Calculated properties

GeSi3O8 in Pmmm by DFT (PBEsol) => Debye temperature from elastic wave velocities 1020 K
L12 CoPt3 by r2SCAN+SOC (remark: doubtful: the run may have ended in a false, metastable or unconverged electronic or spin state) => magnetization M 0.81 μB/atom [observed: saturation moment per atom = 0.7 μB]